Simulation summary

## ZrTiN in #65
PET-OMAD-S (machine-learned potential) results
remark: without LO-TO splitting
highest-frequency Γ mode without LO–TO splitting: 587 cm-1

## Sn6Ge5Si in #1
rev-vdW-DF2 results
density of states within about 0.4 eV of the Fermi energy: 0.101 states/eV per atom

## rutile tin dioxide in #136, (110)-oriented surface, 6.8 Å thick layer
HSE06@PBE results
theoretical smallest direct gap: 2.729 eV
expt.: bulk SnO2 (P42/mnm): band gap 3.6 eV (bulk)

## Mo in Im-3m
GGA-PBE results
density of states within about 0.2 eV of the Fermi energy: 0.635 states/eV per atom
mean magnitude of the group velocity on the Fermi surface: 7.807 10⁵ m/s

## Sr2HfZrO6 in #87, (100)-oriented surface, 5.7 Å thick layer
GGA-PBEsol results
theoretical E_gap: 3.7 eV

## arsenic triselenide (As2Se3) in #12, freestanding sheet, 1 layer thick
SCAN results
ionization potential (IP): 5.4 eV

## AgAl in #187
SevenNet-l3i5 (machine-learned potential) results
volume: 17 Å3/atom
expt.: AgAl (R-3m): volume 17.18 Å³/atom (diffraction)

## KBa3Ru2O9 in #194, neutral oxygen self-interstitial (O_i), 30 atoms per supercell
r²SCAN results
net spin magnetization integrated over the cell: 8 μB
maximum local spin moment: 1.319 μB

## Mg2Cu3Zn in #166, neutral zinc-site vacancy (V_Zn), 24 atoms per supercell
PBE+D3(BJ) results
remark: doubtful: the average over energy may be far from the value at the Fermi level itself, and can even change the other way
density of states within about 0.4 eV of the Fermi energy: 0.375 states/eV per atom

## zinc sulfide (ZnS) in #160, (11-20)-oriented surface, 9.6 Å thick layer
PBEsol+D3(BJ) results
ionization potential (IP): 6.0 eV
expt.: ZnS (phase not stated): ionisation energy 7.5 eV

## Pb4Hf2TiSnO12 in #107
GGA-PBE results
mh* (harmonic average over directions): 0.599 m₀

## wurtzite InN in P63mc, (10-10) surface, 12.4 Å film
MS2 results
E_vac − E_CBM: 5.0 eV
expt.: InN (P63mc): electron affinity 5.7 eV